First-principles data

DFT-r2SCAN gives AlGa3AsSb3 [Pmm2, No. 25] a harmonic average of the effective mass of holes over crystal directions of 0.108 m_e, a frequency of the highest optical mode at Γ in the computed cell of 335.1 cm^-1 and an energy of mixing ΔE_mix (reference states: Ga4AsSb3 and Al4AsSb3, both in space group Pmm2) of -7.102 meV per atom.
DFT-HSE06 gives cubic Laves phase TiCr2 (under +3.38% shear between [001] and [110]) a calculated band-gap energy of 0.00 eV.
PBEsol+D3(BJ) predicts that CdHgSe2 [P4/mmm, No. 123] has a DOS near EF (about ±0.2 eV) of 0.325 states/eV per atom and a mean Fermi velocity ⟨vF⟩ of 6.469 10⁵ m/s.
In experiments on unstrained YNiSb (F-43m), the volume is 20.96 Å³/atom (diffraction). DFT-PBEsol gives YNiSb [F-43m] (-1.2% biaxial strain in the (001) plane) an average volume per atom of 20.2 Å3/atom.
DFT-PBEsol predicts that Ba3Lu4O9 [R32, No. 155] has a harmonic average of the effective mass of holes over crystal directions of 0.955 m_e, a G_VRH of 56.04 GPa, an isotropic Young's modulus in the Voigt–Reuss–Hill (VRH) scheme of 145.0 GPa, an elastic stiffness constant C11 of 205.2 GPa and an elastic stiffness constant C12 of 87.59 GPa.
DFT-HSE06 predicts that In2SnSe5 [P1, No. 1] has an enthalpy of formation of -0.48 eV/atom.
DFT-HSE06 predicts that Co4Ni4AsP3 [I4mm, No. 107] (remark: doubtful: the average over energy may be far from the value at the Fermi level itself, and can even change the other way) has a DOS near EF (about ±0.4 eV) of 0.193 states/eV per atom.
DFT-r2SCAN gives YCu4Al [F-43m, No. 216] (constrained to the ScCu4Al lattice) a DOS near EF (about ±0.2 eV) of 0.120 states/eV per atom.
r2SCAN+SOC predicts that Pd2CuSn4 [R-3m] (at 3 GPa) has a DOS near EF (about ±0.2 eV) of 0.334 states/eV per atom.
When SiC (P63mc) is measured, the volume is 10.34 Å³/atom (diffraction). Vashishta (force field) gives 2H-SiC an average volume per atom of 10.2 Å3/atom.
DFT-PBEsol gives Ga2Al3As5 [R3m, No. 160] (remark: doubtful) an ε(0) of 13.1.
PET-OMat-S (machine-learned potential) gives Cu5SnSb [P4/mmm, No. 123] a G_VRH of 22.89 GPa, an isotropic Young's modulus in the Voigt–Reuss–Hill (VRH) scheme of 63.41 GPa, an elastic stiffness constant C11 of 105.5 GPa, an elastic stiffness constant C12 of 81.38 GPa, an elastic stiffness constant C13 of 84.18 GPa and an elastic stiffness constant C33 of 122.8 GPa.
DFT-PBEsol gives Hf2CB [I41/amd, No. 141] a DOS near EF (about ±0.2 eV) of 0.318 states/eV per atom, a G_VRH of 141.8 GPa, an isotropic Young's modulus in the Voigt–Reuss–Hill (VRH) scheme of 347.5 GPa, an elastic stiffness constant C11 of 461.4 GPa, an elastic stiffness constant C12 of 81.50 GPa and an elastic stiffness constant C13 of 82.27 GPa.
DFT-r2SCAN gives MgZn2SSe2 [I-4m2, No. 119] (biaxial ε∥ = +2%, (100) plane) a cell length c of 17.40 angstrom, a calculated density of 4.104 g/cm3, an avg. NN distance rNN of 2.443 angstrom, a shortest Se–X distance (X in the first shell) of 2.463 angstrom, a longest Se bond length in the first coordination shell of 2.572 angstrom and an εzz (z normal to the (100) plane) of -1.431 %.
DFT-HSE06 gives Co2AlGe2 [P-3m1] (+2% biaxial strain in the (0001) plane, other dimensions held) a calculated band-gap energy of 0.00 eV.
DFT-HSE06 gives Hf4In2CO [P-3m1, No. 164] an average volume per atom of 17.2 Å3/atom.
DFT-r2SCAN gives L12 Fe3Pt (biaxial ε∥ = +3%, (111) plane) (remark: without LO-TO splitting) a highest phonon wavenumber at q = 0 (without LO–TO splitting) of 284 cm^-1.
DFT-r2SCAN predicts that Pt4Pd3Au5 [Cm] (remark: doubtful) has an energy of mixing ΔE_mix (reference states: PtPd2 and PtAu2, both in space group P-3m1) of -32.52 meV per atom.
optB88-vdW predicts that K3Lu3Se2S4 [C2/m, No. 12] (remark: doubtful) has a CBM effective mass of 0.57 m_e.
DFT-HSE06 predicts that MoCu3 [Fm-3m, No. 225] has a lowest zone-center optical phonon frequency (negative if imaginary) of 174.4 cm^-1.
DFT-HSE06 gives Ba2Au3Pb [Pmm2, No. 25] an enthalpy of formation of -0.65 eV/atom.
r2SCANh+SOC predicts that InAl3P2Sb2 [P-4m2, No. 115] has an average volume per atom of 25.9 Å3/atom.
SevenNet-0 (machine-learned potential) predicts that TaWMo3 [I4mm, No. 107] has an elastic stiffness constant C44 of 14.81 GPa, a ν_VRH of 0.451, an aggregate compressional wave velocity VP of 4.505 km s⁻¹, an aggregate shear-wave velocity VS of 1.342 km s⁻¹ and a Debye temperature (elastic) of 179.2 K.
In the lab, unstrained Sb2Te3 (R-3m) shows a volume of 31.24 Å³/atom (diffraction). MACE-MPA-0+D3(BJ) (machine-learned potential) gives rhombohedral Sb2Te3 [R-3m, No. 166] (uniaxial strain ∥ [1-100]: +0.8%) an average volume per atom of 31.6 Å3/atom.
In the lab, unstrained CuSbS2 (Pnma) shows a smallest direct gap of 1.45 eV (powder, diffuse reflectance). DFT (LDA) predicts that chalcostibite CuSbS2 (uniaxial strain ∥ [100]: -1.5%) has a calculated smallest direct gap of 0.637 eV.
DFT (LDA) gives LuSi2NbO8 [I-4m2, No. 119] (remark: doubtful) a harmonic average of the effective mass of holes over crystal directions of 2.850 m_e.
DFT-PBEsol predicts that Y2IrSi2 [P4/mbm, No. 127] (remark: doubtful: the cell is unstable against strain in DFT) has an elastic stiffness constant C11 of -222.1 GPa, an elastic stiffness constant C12 of 554.6 GPa, an elastic stiffness constant C13 of 82.42 GPa, an elastic stiffness constant C33 of 222.0 GPa and an elastic stiffness constant C44 of 89.53 GPa.
GFN1-xTB (tight binding) gives W2Nb2SSe7 [P3m1] (remark: doubtful: it relaxed to a cell whose proportions differ from the given one's by over 8%) an average volume per atom of 18.1 Å3/atom.
GAM predicts that HfAuAl [P-6m2] has an average volume per atom of 18.2 Å3/atom.
DFT-r2SCAN gives W4C3 [Cmmm, No. 65] (constrained to the V4C3 lattice) an electron-phonon resistivity at 300 K of 25.2 μΩ cm.
mBEEF predicts that K2SnHfTe2Se2 [P2/m, No. 10] has a harmonic average of the effective mass of holes over crystal directions of 0.258 m_e and an energy of mixing ΔE_mix (reference states: K2SnHfSe4 and K2SnHfTe4, both in space group P2/m) of 31.39 meV per atom.
r2SCAN+rVV10 gives HfZr4S3Se7 [P3m1] an average volume per atom of 24.7 Å3/atom.